{"compound": "ordered Hf0.25Ti0.75O2", "space_group": "Pmmm", "method": "HSE06", "theoretical smallest direct gap [eV]": 3.307}
{"compound": "ordered Cd0.8Hg0.2Se", "space_group": "P6_3mc", "method": "Stillinger-Weber (force field)", "bulk modulus [GPa]": 53}
{"compound": "ordered Mg0.5Zn0.5Se", "space_group": "P6_3mc", "system": "ε_biax = +3.6% in the (0001) plane", "method": "PBE+D3", "theoretical band gap [eV]": 1.3}
{"compound": "HfTiSi2", "space_group": "Pmc21", "system": "-1.5% biaxial strain in the (001) plane", "method": "CHGNet 0.3.0 (machine-learned potential)", "energy relative to the unstrained cell [meV/atom]": 2.798, "mean in-plane stress, positive in tension [GPa]": -2.030}
{"compound": "Cd4BeTe5", "space_group": "R3m", "method": "PET-MAD-S 1.6 (machine-learned potential)", "bulk modulus [GPa]": 40}
{"compound": "KScTi2O6", "space_group": "I-42m", "system": "at 6 GPa", "method": "CHGNet 0.3.0 (machine-learned potential)", "volume [Å³/atom]": 11}
{"compound": "Sc2GeSiO7", "space_group": "Cm", "system": "ε_biax = +3% in the (001) plane", "method": "PBEsol", "theoretical band gap [eV]": 4.3}
{"compound": "ordered Zr0.4Ti0.6N", "space_group": "C2/m", "method": "r2SCAN", "lattice constant a [Å]": 10.32, "lattice constant b [Å]": 3.108, "lattice constant c [Å]": 7.613, "density [g/cm³]": 6.183, "mean distance to the nearest neighbour [Å]": 2.126, "β of the conventional cell [°]": 119.4}
{"compound": "Sc2YLaO6", "space_group": "P-3m1", "method": "PBE", "lattice constant a [Å]": 3.677, "lattice constant c [Å]": 12.40, "density [g/cm³]": 4.732, "mean distance to the nearest neighbour [Å]": 2.129, "shortest distance from La to its first shell of neighbours [Å]": 2.402, "longest distance from La to its first shell of neighbours [Å]": 2.402}
{"compound": "Ga3AlO6", "space_group": "R3", "system": "+1.6% biaxial strain in the (0001) plane", "method": "PET-OMAD-S (machine-learned potential)", "energy relative to the unstrained cell [meV/atom]": 6.701, "mean in-plane stress, positive in tension [GPa]": 7.017}
{"compound": "ordered AlP0.5As0.5", "space_group": "R3m", "system": "(0001)-plane biaxial strain: +1%, cell clamped out of plane", "method": "GW (G0W0@PBE)", "theoretical band gap [eV]": 2.1}
{"compound": "CdMn", "space_group": "Pm-3m", "method": "PBE", "net magnetic moment [μB/atom]": 0.0}
{"compound": "rock-salt LaSb", "method": "PBEsol", "density of states within about 0.2 eV of the Fermi level [states/eV per atom]": 0.150, "mean Fermi velocity [10⁵ m/s]": 5.170}
{"compound": "VAsI", "system": "two-dimensional (2D) nanosheet", "method": "PBE", "mean distance to the nearest neighbour [Å]": 2.588, "height between the outermost atoms [Å]": 3.033, "lattice constant a [Å]": 3.747, "mean distance from the I site to its 3 nearest neighbours [Å]": 2.873}
{"compound": "merenskyite (PdTe2)", "system": "ε_biax = -1% in the (0001) plane", "method": "PET-OMAD-S (machine-learned potential)", "energy relative to the unstrained cell [meV/atom]": 1.736, "mean in-plane stress, positive in tension [GPa]": -1.183}
{"compound": "ordered In0.6Al0.4P", "space_group": "R3m", "method": "PBE+D3(BJ)", "theoretical band gap [eV]": 1.2, "measured": "In0.6Al0.4P (alloy, P63mc): band gap 2.23 eV (nanostructure, 300 K, photoluminescence)"}
{"compound": "SnSi6C7", "space_group": "R3m", "system": "ε_biax = -1% in the (11-20) plane", "method": "GFN1-xTB (tight binding)", "theoretical band gap [eV]": 1.9}
{"compound": "InPd2", "space_group": "P6_3/mmc", "method": "revTPSS", "theoretical band gap [eV]": 0.0}
{"compound": "CuCoSi2", "space_group": "Pmn2_1", "system": "cell parameters taken from CoCuGe2", "method": "PBE", "mean distance to the nearest neighbour [Å]": 2.360, "mean distance from the Si site to its 6 nearest neighbours [Å]": 2.471}
{"compound": "hexagonal TiB2", "method": "PBE", "volume [Å³/atom]": 9, "measured": "volume 8.59 Å³/atom (diffraction)"}
{"compound": "ordered W0.5Mo0.5N", "space_group": "P-6m2", "method": "LDA", "formation energy [eV/atom]": -1.0}
{"compound": "wurtzite-derived β-GaCuO2", "method": "PBEsol", "density [g/cm³]": 5.883, "mean distance to the nearest neighbour [Å]": 1.877, "lattice constant a [Å]": 5.339, "lattice constant b [Å]": 6.445, "lattice constant c [Å]": 5.423, "mean distance from the Cu site to its 4 nearest neighbours [Å]": 2.138, "measured": "a = 5.46, b = 6.61, c = 5.274 Å (293 K, synchrotron powder X-ray diffraction, on the paper's own axes); GaCuO2 (R-3m): density 6.034 g/cm³ (X-ray)"}
{"compound": "Nb2TaP3", "space_group": "Imm2", "method": "PET-OMat-S (machine-learned potential)", "volume [Å³/atom]": 16}
{"compound": "PdPt7GeSi7", "space_group": "Pm", "system": "uniaxially strained by +1.5% along [001]", "method": "LDA", "density of states within about 0.4 eV of the Fermi level [states/eV per atom]": 0.287}